Computed values

Calculations on a (100) thin film of YMnAl (about 10 Å thick (on the ordered crystal's own axes), with As for the outermost Al) with r2SCAN yield a magnetic moment of 1.2 μB/atom.
With PBEsol, we obtain for Ta₃HfMn₂Sb₂ (Pm, No. 6) a magnetic moment of 0.3 μB/atom.
Calculations on the (110) surface of B2 HfCo (11.0 Å film) with PBEsol (remark: not the ground state) yield a magnetic moment of 0.0 μB/atom.
With HSE03, we obtain for the (100) surface of rutile vanadium dioxide (13.7 Å film) a magnetic moment of 0.3 μB/atom.
With r2SCAN, we obtain for the (001) surface of FeB-type manganese monoboride (4.1 Å film) a magnetic moment of 1.5 μB/atom.
Calculations on Co₃Si (P6₃/mmc, No. 194) with PBEsol yield a magnetic moment of 0.7 μB/atom.
With PBE, we obtain for the (001) surface of Zr₃VO₈ (Immm, No. 71) (10.2 Å film) a magnetic moment of 0.1 μB/atom.
Calculations on Fe2AlB2 (Cmmm) with r2SCAN yield a magnetic moment of 0.6 μB/atom. Experiment gives it a saturation moment per atom of 0.5 μB (orthorhombic AlFe2B2 type, powder, SQUID magnetometry).
With PBE, we obtain for the (11-20) surface of CoPd (P-6m2) (7.9 Å film) a magnetic moment of 1.1 μB/atom.
With r2SCAN, we obtain for tetragonal perovskite SRO (I4/mcm, No. 140) a magnetic moment of 0.4 μB/atom. Experimentally, SrRuO3 (orthorhombic distorted perovskite (GdFeO3 type), Pnma) has a saturation moment per atom of 0.28 μB (high-field magnetization).
With PBEsol, we obtain for the (001) surface of Mn₂ZnS₃ (Immm, No. 71) (10.7 Å film) (remark: not the ground state) a magnetic moment of 1.4 μB/atom.
Calculations on the (010) surface of Fe₃Pd (Cmmm, No. 65) (6.3 Å film) with WC yield a magnetic moment of 2.2 μB/atom.
Calculations on the (110) surface of inverse Heusler Mn₂CoSi (6.0 Å film) with PBE (remark: doubtful) yield a magnetic moment of 1.1 μB/atom.
With PBEsol, we obtain for KRbCu2Cl3Br3 (Cm) a magnetic moment of 0.0 μB/atom.
With PBE, we obtain for the (110) surface of L10 CoPt (9.5 Å film) a magnetic moment of 1.2 μB/atom.
Calculations on a 2D form of CdI2-type iron(II) bromide (P3̄m1, No. 164) (2 layers) with LDA yield a magnetic moment of 1.3 μB/atom.
With PBEsol, we obtain for the (11-20) surface of CoAg (P-6m2) (5.3 Å film) a magnetic moment of 0.9 μB/atom.
With PBE, we obtain for V₄Co₂Ni₂SiGe₃ (Fmm2, No. 42) a magnetic moment of 0.1 μB/atom.
With PW91, we obtain for CoFe (P2₁/m, No. 11) a magnetic moment of 2.2 μB/atom. In experiments on CoFe (Pm-3m), the saturation moment per atom is 2.42 μB (ordered alloy).
With PBEsol, we obtain for ZrCrCN (P3m1, No. 156) a magnetic moment of 0.4 μB/atom.
With RPBE, we obtain for the (001) surface of CoCu₂ (I4/mmm, No. 139) (22.5 Å film) a magnetic moment of 0.5 μB/atom.
With PBEsol, we obtain for C14 ZrMn₂ (P6₃/mmc, No. 194) a magnetic moment of 0.3 μB/atom.
With PBE, we obtain for lithium iron arsenide (P4/nmm, No. 129) a magnetic moment of 0.1 μB/atom.
With r2SCAN, we obtain for cobalt (Fm3̄m, No. 225) a magnetic moment of 1.8 μB/atom. Measurements on it find a saturation moment per atom of 1.7 μB (fcc, bulk phase value).
With PBE, we obtain for FeCoB (Ima2, No. 46) a magnetic moment of 1.0 μB/atom.
With PBE, we obtain for L10 NiFe (P4/mmm, No. 123) a magnetic moment of 1.6 μB/atom. Experiment gives Fe0.5Ni0.5 (alloy, Fm-3m) a saturation moment per atom of 1.69 μB (experimental value quoted from Swartzendruber et al.).
With PBEsol, we obtain for L10 NiPd a magnetic moment of 0.5 μB/atom.
Calculations on the (11-20) surface of CoCu (P-6m2) (7.4 Å film) with PBEsol yield a magnetic moment of 0.8 μB/atom.
Calculations on RuFe₂Ni₃ (P4/mmm, No. 123) with PBE yield a magnetic moment of 1.2 μB/atom.
With PBEsol, we obtain for CsTiI₃ (Pm3̄m, No. 221) a magnetic moment of 0.4 μB/atom.
With rev-vdW-DF2, we obtain for CdI2-type ferrous chloride a magnetic moment of 1.3 μB/atom. As measured, FeCl2 (R-3m) has a saturation moment per atom of 1.467 μB (single crystal, in a saturating field, 4.2 K, saturation magnetisation above the metamagnetic transition).
Calculations on a 2D form of TiCrCl₆ (R3, No. 146) (1 layer) with LDA yield a magnetic moment of 0.5 μB/atom.